DFT results

1. ordered Ga0.5Al0.5Sb in Cm: MACE-MPA-0 (machine-learned potential) atomic volume 24.0 Å³ per atom
2. ordered BiSbSe0.5TeS1.5, nanosheet: PBE+D3 electron affinity χ 4.94 eV
3. AlGaNP in P3m1: DFT (LDA) (remark: doubtful) stiffness matrix element C44 58.28 GPa, isotropic Poisson ratio (VRH) 0.300, v_L (polycrystal) 7.087 km/s, isotropic aggregate V_S 3.790 km/s, Debye temperature (elastic) 515.2 K
4. ordered Hf0.5Ti0.5N in P4/mmm: DFT-PBE average DOS within approximately ±0.4 eV of the Fermi level 0.392 states/eV per atom
5. GaIn5N6 in P3m1: DFT-PBE a 3.524 Å, lattice parameter c 17.16 Å
6. HgPd2Te3 in P-3m1: optB88-vdW ΔE_f -0.29 eV/atom
7. hexagonal WC (11-20) in P-6m2, 10.2 Å film: DFT-PBE surface formation energy 3.77 J m-2 [lab value: WC (P-6m2): mean surface energy 2.8 J/m²]
8. GaIn5Te2Se4 in Cm: PBE+D3(BJ) ΔE_f -0.39 eV/atom
9. ordered In0.4Ga0.6N in C2: DFT-PBEsol m_e* 0.08 m0
10. hexagonal close-packed Y (10-11), 10.9 Å film: DFT (r2SCAN) (remark: doubtful: it includes the strain energy of another functional's geometry) surface formation energy 1.07 J m-2
11. 2H-SnS2 in P-3m1, sheet, 1 layer: MACE-MPA-0+D3(BJ) (machine-learned potential) cleavage energy 0.37 J m-2
12. MoN in P63/mmc, point defect O(i)^0, 32-atom cell: LAK average DOS within approximately ±0.4 eV of the Fermi level 0.385 states/eV per atom
13. WAsI in Pm, point defect Nb(W) (next to 1 As, 5 I and 2 W), 25% Nb: r2SCAN+rVV10 average DOS within approximately ±0.4 eV of the Fermi level 0.403 states/eV per atom
14. Bi2Te3 in R-3m: PET-OMAD-S+D3(BJ) (machine-learned potential) atomic volume 31.5 Å³ per atom [lab value: volume 33.95 Å³/atom (diffraction)]
15. ZnLaPO in P4/nmm, point defect V(O)^0, under -2.4% of biaxial strain in the (001) plane (on the ordered crystal's own axes), 32-atom cell: DFT-PBE (remark: doubtful: the moment doesn't fit the electron count, so bands are partly filled on this k-mesh) calculated largest gap near E_F 0.378 eV, calculated HOMO-LUMO gap 0.000 eV [lab value: undoped ZnLaPO (P4/nmm): band gap 1.5 eV (approximate)]
16. HfTiCSi in Pmc21, (010) surface, 9.6 Å film: PET-MAD-S 1.6 (machine-learned potential) surface formation energy 2.11 J m-2
17. TaBGe2 in P3m1, point defect P(Ge) (7-fold site), 1 in 18: PET-OMAD-S (machine-learned potential) substitution energy E_sub -0.53 eV
18. Al3Rh (110) in P4/mmm, 8.1 Å film: MACE-MPA-0 (machine-learned potential) surface formation energy 1.27 J m-2
19. Li2TaNbS6 in Pmc21, W substituting for Ta, 1 in 4: DFT-PBE a 3.452 Å, cell length b 15.32 Å, lattice parameter c 7.842 Å, ⟨d⟩ from the doped site to its 6 NNs 2.430 Å, ΔV/V (per-atom volumes) -0.896 %
20. Bi3SbSe2Te4 in Cm: DFT-PBEsol (remark: doubtful: the gap is so narrow that the bands may be inverted) hole effective mass m_h* harmonically averaged over directions 0.104 m0
21. wurtzite BP in P63mc, neutral P interstitial, 36-atom cell, B-rich: PBE+D3 (remark: doubtful: it includes the strain energy of another functional's geometry) defect formation energy 8.36 eV
22. ordered GaP0.5As0.5 (11-20) in P3m1, 5.9 Å film: HSE06@PBE calculated band-gap energy 1.52 eV [lab value: bulk GaP0.5As0.5 (alloy, F-43m): band gap 2.0 eV (300 K)]
23. InSb, (110) thin film, about 9 Å thick, with N for the outermost Sb: DFT-PBE average nearest-neighbor distance ⟨d_NN⟩ 2.406 Å, distance between the outermost atomic planes 5.434 Å, substituent–host NN distance in the slab 2.142 Å
24. zinc-blende Si0.5Ge0.5 (110), 3.9 Å film, hydrogen-capped: PBE+D2 VBM depth below vacuum 4.99 eV
25. CuAu-ordered Ga0.5Al0.5As, point defect Ga(As)^0, 32-atom cell: PBE+D3(BJ) (remark: doubtful: the moment doesn't fit the electron count, so bands are partly filled on this k-mesh) calculated largest gap near E_F 0.343 eV, calculated HOMO-LUMO gap 0.000 eV
26. M'-YTaO4 in P2/c: HSE06@PBE calculated largest gap near E_F 5.941 eV, calculated HOMO-LUMO gap 5.941 eV [lab value: optical gap 5.1 eV (at an unstated temperature, from absorption and luminescence, on a powder)]
27. rock-salt ScN in Fm-3m: DFT-PBEsol (remark: doubtful: it includes the strain energy of another functional's geometry) ΔE_f -2.07 eV/atom [lab value: formation enthalpy -284.5 kJ/mol, or -1.474 eV/atom (single crystal, 298 K)]
28. greenockite (CdS), (10-10) facet, 10.7 Å film: PBE+D3(BJ) electron affinity χ 4.39 eV [lab value: CdS (P63mc): electron affinity 4.8 eV (single crystal, photoemission)]
29. Nb2SnS in Imm2, (010) surface, 3.5 Å film: DFT-PBEsol average nearest-neighbor distance ⟨d_NN⟩ 2.535 Å, z_max − z_min of the slab's atomic positions 5.168 Å, minimum interatomic distance 2.448 Å
30. fluorite-type PbF2 (111), 10.2 Å film: HSE06@PBE calculated minimum direct band gap 5.671 eV [lab value: bulk PbF2 (cubic, Fm-3m): band gap 5.0 eV]
31. pyrite-type SnO2 (001), 10.2 Å film: RPBE VBM depth below vacuum 7.20 eV [lab value: SnO2 (rutile, P42/mnm): ionisation energy 8.5 eV]
32. NbSSe, nanosheet: rSCAN (remark: doubtful) work function 5.51 eV